GaIn$_{4}$AlTe$_{3}$Se$_{3}$, sheet, ε$_{biax}$ = +0.75% in plane
functional: HSE06@PBE
theoretical smallest direct gap: 2.118 eV

monoclinic AlGaO$_{3}$ in Cm, (100)-plane biaxial strain: -0.8%
functional: GGA-PBE
theoretical smallest direct gap: 3.390 eV
measured: AlGaO3 (alloy, R-3c): band gap = 6.45 eV (film, XPS energy-loss onset)

trigonal beryllium dichloride in P$\bar{3}$m1, +1.6% [1$\bar{1}$00] uniaxial strain
functional: HSE06@PBE
theoretical smallest direct gap: 7.663 eV

tetragonal ScSi$_{2}$TaO$_{8}$ in I$\bar{4}$m2, +1.5% equibiaxial strain in (110), other strain components zero
functional: GGA-PBE
theoretical smallest direct gap: 3.817 eV

monoclinic BST 50/50 in Cm
functional: HSE
theoretical smallest direct gap: 3.877 eV
measured: BaSrTi2O6 (alloy, Pm-3m): smallest direct gap = 3.96 eV (film, optical transmittance)

rhombohedral barium titanium oxide
functional: PBEsol0
theoretical smallest direct gap: 5.237 eV
measured: BaTiO3 (P4mm): smallest direct gap = 3.05 eV (298 K, optical absorption)

tetragonal TiZrBa$_{2}$O$_{6}$ in P4/mmm, -3% [110] uniaxial strain
functional: GGA-PBE
theoretical smallest direct gap: 2.313 eV

rhombohedral GeSi$_{9}$ in R3m, -2% [1$\bar{1}$00] uniaxial strain
functional: GFN1-xTB (tight binding)
theoretical smallest direct gap: 1.016 eV

perovskite BaZrS3 in Pnma, +3% biaxial strain in the (100) plane, other dimensions held
functional: HSE06@PBE
theoretical smallest direct gap: 1.811 eV
measured: unstrained BaZrS3 (Pnma): band gap = 1.94 eV (powder)

tetragonal HfSi$_{3}$O$_{8}$ in P$\bar{4}$
functional: optB86b-vdW
theoretical smallest direct gap: 4.783 eV

orthorhombic HfGeTe$_{4}$ in Cmc2$_{1}$
functional: r2SCAN+rVV10
theoretical smallest direct gap: 0.684 eV

rhombohedral BiSbSe$_{3}$ in R3m
functional: r2SCAN0
remark: doubtful: the step to a band edge, which was taken from another method's bands, may not hold here
theoretical smallest direct gap: 0.839 eV

rhombohedral NbTaLi$_{2}$O$_{6}$ in R$\bar{3}$
functional: PW91
theoretical smallest direct gap: 2.978 eV

cubic rubidium bromide in Pm$\bar{3}$m, under +2.25% shear between [001] and [110]
functional: GGA-PBE
theoretical smallest direct gap: 3.989 eV
measured: unstrained RbBr (rocksalt, Fm-3m): band gap = 7.4 eV

Ge5SnN8 in Pm
functional: r2SCAN0
theoretical smallest direct gap: 3.750 eV

trigonal GaInN$_{2}$ in P3m1, at 4 GPa
functional: r²SCAN
theoretical smallest direct gap: 0.746 eV
measured: In0.5Ga0.5N (alloy, wurtzite, P63mc): band gap = 1.75 eV (film, 295 K, optical absorption)

tetragonal ZnCdMg$_{6}$O$_{8}$ in P4/mmm
functional: GGA-PBE
theoretical smallest direct gap: 2.854 eV

tetragonal HgCdBr$_{2}$I$_{2}$ in P$\bar{4}$m2
functional: optB88-vdW
theoretical smallest direct gap: 1.115 eV

1:2 ordered perovskite barium magnesium niobium oxide, at 5 GPa
functional: HSE06@PBE
theoretical smallest direct gap: 4.939 eV

rhombohedral Sb$_{2}$Se$_{2}$Te in R3m, (0001)-plane biaxial strain: -1.5%
functional: PBE0
theoretical smallest direct gap: 0.831 eV

hexagonal LaBr3 in P63/m
functional: GGA-PBEsol
theoretical smallest direct gap: 3.509 eV
measured: band gap = 5.9 eV

tetragonal ZnCa$_{2}$N$_{2}$ in I4/mmm
functional: GW (G₀W₀@PBEsol)
theoretical smallest direct gap: 1.922 eV
measured: smallest direct gap = 1.9 eV (crystalline ZnCa2N2, powder)

orthorhombic GeSiO$_{4}$ in Cmmm, uniaxial strain ∥ [100]: +2%, transverse dimensions constant
functional: PW91
theoretical smallest direct gap: 2.859 eV

Cd5S3Se2 in R3m, +1.5% uniaxial strain along [0001], other dimensions held
functional: PBE+D4
theoretical smallest direct gap: 0.576 eV

orthorhombic Mo$_{2}$Se$_{3}$Te in Imm2, (010)-plane biaxial strain: -3%
functional: DFT-LDA
theoretical smallest direct gap: 0.873 eV
measured: Mo2Se3Te (alloy, P63/mmc): optical gap = 1.42 eV (1 layer, photoluminescence peak)

orthorhombic indium orthoniobate in Cmmm
functional: GW (G₀W₀@LDA)
theoretical smallest direct gap: 3.478 eV

tetragonal hafnium zirconate in P$\bar{4}$m2, -1% [001] uniaxial strain
functional: GGA-PBEsol
theoretical smallest direct gap: 4.206 eV

InAl3O6 in R-3, on the lattice of GaAl3O6
functional: r2SCAN0
theoretical smallest direct gap: 8.052 eV

tetragonal Ga$_{2}$AsSb in P$\bar{4}$m2, at 2 GPa
functional: PBE+D4
theoretical smallest direct gap: 0.161 eV
measured: GaAs0.5Sb0.5 (alloy, F-43m) at ambient pressure: band gap = 0.81 eV

SnSSe, sheet, +1% biaxial strain in its plane
functional: revPBE
theoretical smallest direct gap: 1.493 eV

In4Ga3P6As in Cm, +3.38% shear strain between [010] and [100]
functional: r2SCAN+D3(BJ)
theoretical smallest direct gap: 1.113 eV

orthorhombic yttrium orthoniobate in Cmmm, at 3 GPa
functional: GGA-PBE
theoretical smallest direct gap: 2.534 eV
measured: YNbO4 (C2/c): optical gap = 4.4 eV (at an unstated temperature, from Tauc plots of transmittance, on a single crystal)